Formula, Space group, System, Method, Bulk elastic modulus [GPa], expt.
TiRuO4, P21/c, -, MACE-MPA-0 (machine-learned potential), 246, -
Al2GaIn2As5, "R3m, #160", -, PET-MAD-S 1.6 (machine-learned potential), 62, -
CrReO4, "Immm, #71", -, MACE-MPA-0 (machine-learned potential), 208, -
CuAgIrCo, "P3m1, #156", -, MACE-MPA-0 (machine-learned potential), 151, -
sphalerite-type cadmium selenide, -, -, PET-OMAD-S+D3(BJ) (machine-learned potential), 56, CdSe (P63mc): bulk modulus = 53.2 GPa (ultrasonics)
MgCaAsI, "Pmm2, #25", -, PBE, 24, -
Zn5S3Se2, I-4m2, -, PBEsol, 73, -
beryllium, "P6_3/mmc, #194", -, MACE-MPA-0 (machine-learned potential), 169, bulk modulus = 110 GPa (hcp)
Co7Ta3W3, "R3m, #160", -, EAM (force field), 199, -
nickel monoaluminide, "R-3m, #166", C2/m starting geometry, MEAM (force field), 137, NiAl (Pm-3m): bulk modulus = 158 GPa
cubic perovskite STO, -, -, PET-OMAD-S+D3(BJ) (machine-learned potential), 185, bulk modulus = 179 GPa
LiScSe2, Imma, -, SevenNet-l3i5+D3(BJ) (machine-learned potential), 61, -
zinc-blende cadmium sulphide, -, -, PBE, 54, "CdS (wurtzite, P63mc): bulk modulus = 62 GPa (298 K)"
SiGe9, Imm2, -, PET-OMat-S (machine-learned potential), 58, -
AgZr, "R-3m, #166", -, PBEsol, 104, -
rock-salt hafnium carbide, "Fm-3m, #225", -, WC, 256, bulk modulus = 241 GPa (298 K)